Computed values

| Compound | Space group | Method | Heat of formation [eV/atom] | observed |
|---|---|---|---|---|
| SnNb$_{6}$As | F4$_{1}$32 | r2SCAN+rVV10 | -0.35 | - |
| Ti6Os5Hg | P4/mmm | DFT-r2SCAN | -0.66 | - |
| SnIn$_{12}$Ag$_{5}$ | I422 | DFT-r2SCAN | -0.01 | - |
| AlBe$_{2}$LiS$_{4}$ | I-42m | DFT-r2SCAN | -1.30 | - |
| Zn2BeTe3 | Imm2 | DFT-HSE06 | -0.56 | - |
| NaSbTeO$_{6}$ | Pnn2 | r2SCAN+rVV10 | -1.45 | - |
| Al$_{4}$InP$_{5}$ | I-4 | r2SCAN+rVV10 | -0.65 | - |
| SnPdNd | P-62m | DFT-r2SCAN | -0.97 | - |
| MgCd3Si4As8 | P1 | HSEsol | -0.24 | - |
| AgOCN | P21/m | rev-vdW-DF2 | -0.27 | formation enthalpy -22.8 kcal/mol (cyanate, 298 K) |
| sulfur dioxide (SO$_{2}$) | Aea2 | optB86b-vdW | -1.09 | - |
| VCr$_{2}$BaO$_{6}$ | C2/m | r2SCAN+U | -2.60 | - |
| lithium tungstate (Li$_{2}$WO$_{4}$) | P2/c | DFT-r2SCAN | -2.34 | Li2WO4 (R-3): formation enthalpy -1603 kJ/mol |
| AgTlS | Pbca | DFT-r2SCAN | -0.27 | AgTlS (phase not stated): formation enthalpy -72.9 kJ/mol (298 K, EMF) |
| ZnRb$_{2}$SiTe$_{4}$ | I-42m | DFT-HSE06 | -0.72 | - |
| AlGaNiO$_{4}$ | Imma | r2SCAN+U+rVV10 | -2.37 | - |
| Cl2O | Imm2 | rev-vdW-DF2 | 0.13 | - |
| Y$_{2}$Sr$_{6}$LiO$_{9}$ | P-31m | DFT-r2SCAN | -2.97 | - |
| Be$_{17}$Ag$_{2}$S$_{18}$ | P-42$_{1}$m | DFT-r2SCAN | -1.10 | - |
| Sn$_{4}$Pd$_{2}$Ni | R-3m | DFT-r2SCAN | -0.31 | - |
| BiMgLa$_{2}$ | Fm-3m | DFT-r2SCAN | -0.48 | - |
| Sn$_{2}$GeI$_{6}$ | R-3 | r2SCAN+rVV10 | -0.45 | - |
| Al$_{3}$Mg$_{2}$Si$_{5}$ | P4/mmm | DFT-r2SCAN | 0.26 | - |
| HgCuO$_{2}$ | P2$_{1}$/c | r2SCAN+U | -0.60 | - |
| Au$_{3}$Pt$_{9}$Ba$_{4}$ | R-3m | DFT-r2SCAN | -0.66 | - |
| Li3Ti3V2Co5Ge5 | Imm2 | r2SCAN+rVV10 | -0.47 | - |
| SnGaZnAs$_{3}$ | C222$_{1}$ | DFT-HSE06 | -0.32 | - |
| pyrite-type PtSb2 | Pa-3 | r2SCAN+rVV10 | -0.53 | formation enthalpy -159.6 kJ/mol (powder, high-temperature direct synthesis calorimetry) |
| Be$_{6}$B | R-3 | DFT-r2SCAN | 0.28 | - |
| sulfur tetrafluoride (SF$_{4}$) | P-42$_{1}$m | HSE06+D3 | -1.70 | - |
| TiHg2 | P6/mmm | r2SCAN+rVV10 | 0.02 | - |
| Mo3Sb2Te3 | C2/m | r2SCAN+rVV10 | -0.14 | - |